Computed values

According to PBEsol, zircon-type TbVO4 has a lattice parameter along the a axis of 7.141 angstrom and a length of lattice vector c of 6.250 angstrom. Experimentally, it has a = 7.15, c = 6.31 Å (diffraction).
According to r²SCAN, L12 Mn3Ir [Pm-3m] has a total magnetic moment per atom of 0.9 μB/atom.
According to revPBE+D3, AlH3 [R-3c] has a volume of 8 Å3/atom. In the lab, AlH3 (Pnnm) shows a volume of 9.52 Å³/atom (293 K, diffraction).
At the r²SCAN level, HoMnO3 [P6_3cm] (remark: 4f levels left out) shows a calculated band-gap energy of 1.0 eV. In experiments on it, the optical gap is 1.35 eV (powder, absorption edge).
At the r²SCAN level, K3Cr2P3S12 [P2_1/c] shows an E_coh of 3.65 eV atom⁻¹.
According to vdW-DF-cx, cubic perovskite TlMnCl3 [Pm-3m] has a local spin moment on Mn of 4.20 Bohr magnetons. Experiment gives TlMnCl3 (phase not stated) an ordered moment of 4.7 μB (for Mn, 77 K).
At the r²SCAN level, TlInP2Se6 [P-1] shows an E_coh of 3.02 eV atom⁻¹.
According to optB88-vdW, magnetite (Fe3O4) [Fd-3m] (remark: without LO-TO splitting) has a maximum zone-center phonon frequency (no LO-TO splitting) of 611 cm^-1. Experimentally, it has a highest zone-centre phonon of 667 cm⁻¹ (magnetite (inverse spinel), micro-Raman).